DFT results

At the mBEEF level, Ba2GeAs2 (P2_1/c) shows an onset of the high-absorption region (α ≥ 10/μm) of 1.491 eV, a reflectance at 589 nm of 35.73 %, a refractive index at 589 nm of 3.526, an optical constant k at λ = 589 nm of 1.207, a refractive index at 193 nm of 1.385 and an optical constant k at λ = 193 nm of 2.010.
At the HSE06 level, a neutral V_{Ga} center in GaZnMg (C2/m) (supercell size: 24 atoms, reference: pure elements) (remark: doubtful: it includes the strain energy of another functional's geometry) shows an energy of formation of 0.24 eV.
According to r²SCAN, stannite CdAg2GeSe4 (100) (film thickness 11.7 Å) has an ionization energy of 6.10 eV.
According to rev-vdW-DF2, Ir2LaB2C (100) (I4/mmm) (film thickness 5.8 Å) has a work function Φ of 4.47 eV.
According to PBEsol, Ni5Pt (P-3m1) has a net spin moment of 0.58 μB/atom.
According to HSE06, In substituting for Tl in RbTlI2 (R-3m) (1 in 7) has a theoretical width of the largest electronic gap close to EF of 3.448 eV and a theoretical energy separation between the highest filled and lowest empty states of 3.448 eV.
At the HSE06 level, K2NiF4-type calcium orthosilicate (100) (film thickness 8.9 Å) shows a specific surface energy of 1.26 J/m2.
At the r2SCAN+SOC level, the (101) surface of La2Pd2Sn (P4/mbm) (12.2 Å film) (remark: doubtful: it includes the strain energy of another functional's geometry) shows a specific surface energy of 1.08 J/m2.
At the r²SCAN level, Zr2Hf2S7Te (Pm) shows a DOS within ~0.4 eV of EF of 0.133 states/eV per atom.
Experimentally, NiC4N6 (Pnnm) has an ordered moment of 2.21 μB (for Ni, neutron powder diffraction). According to RS-DDH, Ni(dca)2 (P4_2/mnm) has a theoretical width of the largest electronic gap close to EF of 5.526 eV, a theoretical energy separation between the highest filled and lowest empty states of 5.526 eV and a largest single-site spin moment (m_max) of 1.751 Bohr magnetons.
At the r2SCAN+SOC level, the (10-10) surface of Nb2RuAl3 (P63/mmc) (4.5 Å film) shows a DOS within ~0.2 eV of EF of 0.508 states/eV per atom.
According to PBEsol, YLaMg (100) (I4mm) (film thickness 9.4 Å) has a work function Φ of 3.01 eV.
At the PBEsol level, Sc3Y4 (I4/mmm) shows a C33 of 61.25 GPa, a C44 of 34.58 GPa, a Poisson's ratio (Voigt–Reuss–Hill average) of 0.282, a longitudinal wave velocity of the polycrystalline aggregate of 4.284 km s⁻¹, a vt (polycrystal) of 2.360 km s⁻¹ and a Debye temperature from elastic constants of 259.0 K.
According to r2SCAN+rVV10, Ta6NbMo (Cmmm) has a DOS within ~0.4 eV of EF of 1.197 states/eV per atom.
At the PBEsol level, a neutral H_{i} center in Pt4Y2Ge3Si (P-4m2) (simulation box of 30 atoms) shows a DOS within ~0.4 eV of EF of 0.392 states/eV per atom.
According to SOGGA, Ga2AuSc3 (P4/mmm) has an enthalpy of formation of -0.70 eV atom⁻¹.